Zr2InN (space group P63/mmc), (11-20)-plane biaxial strain: +2%; HSE; lowest optical phonon frequency at Γ (imaginary shown as negative) 61.28 cm^-1
AgSb2 (space group P-3m1); OFR2 (remark: doubtful); ⟨vF⟩ 9.121 10⁵ m/s
rock-salt BiSe; r²SCAN; crystal density 8.319 g/cm3; average nearest-neighbor distance 3.063 Å; lattice constant a 6.126 Å; average Bi-site bond length (6 nearest neighbors) 3.063 Å; vs measured: a = 5.99 Å (halite, 298 K); BiSe (P-3m1): density = 7.98 g/cm³
GaAlNP (space group R3m), (0001)-plane biaxial strain: +1%; GGA-PBEsol (remark: without LO-TO splitting); maximum zone-center phonon frequency (no LO-TO splitting) 665 cm^-1
Ca2V2O7 (space group P-1); HSEsol; theoretical smallest valence-to-conduction band gap at the same k-point 4.558 eV; vs measured: band gap = 2.67 eV (powder, UV-visible absorption edge)
PbCd3Se2Te2 (space group Cm), on the lattice of PbGe3Se2Te2; GGA-PBEsol (remark: without LO-TO splitting); maximum zone-center phonon frequency (no LO-TO splitting) 141 cm^-1
HgSc2SeTe3 (space group P1), lattice parameters set to HgAl2SeTe3 values; HSE (remark: without LO-TO splitting); maximum zone-center phonon frequency (no LO-TO splitting) 294 cm^-1
CsScSe2 (space group R3m); SCAN (remark: doubtful: it includes the strain energy of another functional's geometry); formation enthalpy -1.80 eV/atom